DFT results

monoclinic Mg$_2$InVO$_6$ (Cc, #9), +2% biaxial strain in the (001) plane; r2SCAN; computed smallest direct gap: 2.213 eV
15R-zinc monosulfide; SevenNet-0+D3(BJ) (machine-learned potential); volume: 20 Å³ per atom; vs experiment: volume 19.85 Å³/atom (15-layer polytype, diffraction)
orthorhombic PTaO$_4$ (Cmmm, #65); PBE; volume: 11 Å³ per atom
orthorhombic AlB$_3$N$_4$ (Pmm2, #25), at 8 GPa; GFN1-xTB (tight binding) (remark: doubtful); hole mass (harmonic mean over directions): 1.327 m_e
PbCdSn2S4 (C2/m); PBEsol (remark: doubtful: the gap is so narrow that the bands may be inverted); electron effective mass: 0.25 electron masses
orthorhombic MgCd$_3$S$_4$ (Amm2, #38), -3% uniaxial strain along [001]; LDA; volume: 23 Å³ per atom
monoclinic Ti$_6$CN$_5$ (P2/m, #10), +1.6% biaxial strain in the (001) plane; PBEsol; density of states within about 0.4 eV of the Fermi level: 0.388 states/eV per atom; energy relative to the unstrained cell: 8.618 meV/atom; mean in-plane stress, positive in tension: 9.033 GPa
monoclinic CoNiW$_2$O$_8$ (C2/m, #12); PBE+U; magnetic moment: 0.4 μB per atom
RbLaPb2O6 (P4/mmm); PBEsol; density: 7.969 g/cm³; mean distance to the nearest neighbour: 2.292 Å; lattice constant a: 4.210 Å; lattice constant c: 8.639 Å; mean distance from the Pb site to its 6 nearest neighbours: 2.158 Å
hexagonal Ni$_2$Pd (P$\bar{6}$m2, #187); PBEsol; density of states within about 0.2 eV of the Fermi level: 1.980 states/eV per atom; spin polarisation near the Fermi level: -79.92 %; largest spin moment on one atom: 0.768 μB
tetragonal SrPbF$_4$ (P4/nmm, #129); PBE+D3(BJ); electron effective mass: 0.64 electron masses
B2NP (R3m); PBE; elastic constant C13: 71.48 GPa; elastic constant C33: 599.7 GPa; elastic constant C44: 179.7 GPa